Al2GaInN4 (space group P-42m, tetragonal) (at 10 GPa) was studied in HSE, where its calculated min. direct gap equals 3.454 eV.
Cd$_4$Zn$_4$S$_7$Se (space group P3m1) (on the lattice of Mg4Zn4S7Se) was studied in LDA, where its calculated min. direct gap equals 0.788 eV.
Rb2CsTcO4 (space group I-4) was studied in revPBE0, where its calculated min. direct gap equals 3.292 eV.
MgZnO$_2$ (space group C2/m) (at 5 GPa) was studied in revTPSS, where its calculated min. direct gap equals 2.575 eV. In the lab, MgZnO2 (alloy, P63mc) shows a band gap of 4.5 eV (film).
Within HSE, ZnSnO3 (space group Amm2) is found to have a calculated min. direct gap of 2.212 eV. As measured, ZnSnO3 (R-3) has an optical gap of 3.7 eV (at an unstated temperature, by optical absorption).
Within GFN1-xTB (tight binding), GeSi$_7$ (space group Pm) is found to have a calculated min. direct gap of 0.407 eV.
Within HISS, HgCd$_3$S$_2$Se$_2$ (space group R3m) (remark: doubtful) is found to have a calculated min. direct gap of 0.409 eV.
Within PBEsol+D3(BJ), CsLiCdS$_2$ (space group P3m1) is found to have a calculated min. direct gap of 1.393 eV.
LiI$_2$ (space group P$\bar{1}$) was studied in r2SCAN50, where its calculated min. direct gap equals 4.404 eV.
TiSi$_2$C$_3$ (space group P3m1) (-3% uniaxial strain along [0001]) was studied in WC, where its calculated min. direct gap equals 1.331 eV.
InAlPBi (space group P222$_1$) (on the lattice of InAlPSb) was studied in LAK, where its calculated min. direct gap equals 0.356 eV.
KCd$_2$AlS$_4$ (space group I$\bar{4}$2m) was studied in HSE, where its calculated min. direct gap equals 2.596 eV and its direction-averaged hole mass m$_h$ (harmonic mean) equals 1.148 mₑ.